Computed values

Within PET-MAD-S 1.6+D3(BJ) (machine-learned potential), As2S3 [P-1, no. 2] (+1% uniaxial strain parallel to [010]) is found to have an average volume per atom of 25 Å^3/atom. In experiments on unstrained As2S3 (P-1), the volume is 24.42 Å³/atom (diffraction). Within SevenNet-0 (machine-learned potential), Sc4ZnCuGa2 [P4/mmm, no. 123] is found to have an average volume per atom of 19 Å^3/atom. AmO2 [Fm-3m] (+1.5% biaxial strain in the (001) plane) was studied in DFT (r2SCAN), where its average volume per atom equals 13 Å^3/atom. Experimentally, unstrained AmO2 (Fm-3m) has a volume of 12.95 Å³/atom (diffraction). Within DFT (LDA), Nb3Au [Pm-3n] is found to have an average volume per atom of 17 Å^3/atom. Experiment gives it a volume of 17.66 Å³/atom (diffraction).